Calculated properties

Formula & Symmetry & Case & Method & Volume [Å³ per atom] & observed \\
\hline
AgGe$_{11}$Ta$_{18}$ & C2, #5 & - & DFT (r2SCAN) & 16.6 & - \\
N$_3$O$_2$Zr$_8$ & C2/m, #12 & - & DFT (r2SCAN) & 14.9 & - \\
CaAgBi2 & I4/mmm & - & DFT (r2SCAN) & 27.4 & - \\
N$_3$VZn$_2$ & Cmc2$_1$, #36 & - & hybrid DFT (HSE06) & 11.5 & - \\
SnS & Pmn21 & - & r2SCAN+rVV10 & 26.6 & SnS (Pnma): volume 24.19 Å³/atom (diffraction) \\
Co$_4$Ge$_3$Ti & P4/mmm, #123 & - & DFT (r2SCAN) & 12.2 & - \\
F$_2$O$_{12}$Sr$_3$Ta$_4$ & R$\bar{3}$m, #166 & - & hybrid DFT (HSE06) & 14.0 & - \\
W2Mo & Fmmm & - & DFT (r2SCAN) & 15.9 & - \\
AgSb$_4$Se$_7$ & P$\bar{3}$m1, #164 & - & r2SCAN+rVV10 & 25.8 & - \\
AsIn$_3$Se$_6$ & Pm, #6 & - & DFT (r2SCAN) & 27.9 & - \\
Ba$_{16}$HfO$_{48}$Ti$_{12}$Zr$_3$ & I4mm, #107 & - & hybrid DFT (HSE06) & 13.2 & - \\
KYTe2 & R-3m & - & r2SCAN+rVV10 & 35.0 & - \\
AgAl$_5$Se$_8$ & F$\bar{4}$3m, #216 & - & DFT (r2SCAN) & 21.9 & - \\
Sn5O6 & P21/c & - & r2SCAN+rVV10 & 17.2 & - \\
Ba$_8$O$_{32}$RhSr$_{23}$ & Pmmm, #47 & - & PBE0 & 18.0 & - \\
Sc2ZnGa5 & P4/mmm & - & DFT (r2SCAN) & 16.6 & - \\
perovskite CaO$_3$Ti & Pnma, #62 & spin-unpolarized & DFT (r2SCAN) & 11.1 & CaO3Ti (Pnma): volume 11.17 Å³/atom (298 K, diffraction) \\
IrMgNd$_4$ & F$\bar{4}$3m, #216 & - & DFT (r2SCAN) & 29.5 & - \\
La$_3$Mg$_4$Sn$_4$ & Immm, #71 & - & DFT-PBEsol & 26.3 & - \\
O$_6$PbTi$_2$ & Pbcn, #60 & - & DFT (r2SCAN) & 11.2 & - \\
Cd$_{24}$Hg$_7$PtTe$_{32}$ & P2, #3 & - & r2SCAN+rVV10 & 34.4 & - \\
InTi$_2$Zn & P4/mmm, #123 & - & DFT-PBEsol & 16.6 & - \\
ClK$_3$Te & P2$_1$/m, #11 & - & r2SCAN+rVV10 & 38.9 & - \\
CoFeNi$_3$ & Cm, #8 & - & DFT (r2SCAN) & 10.8 & - \\